Simulation summary

compound & symmetry & measured & functional & result \\
\hline
orthorhombic antimony selenide iodide & Pnma, orthorhombic & formation enthalpy = -22.3 kcal/mol, or -0.322 eV/atom (vapour pressure measurement) & vdW-DF2 & formation energy -0.31 eV atom⁻¹ \\
rock-salt NaCl & Fm-3m, cubic & bulk modulus = 26.6 GPa (4.2 K) & revTPSS & bulk modulus K 24 GPa \\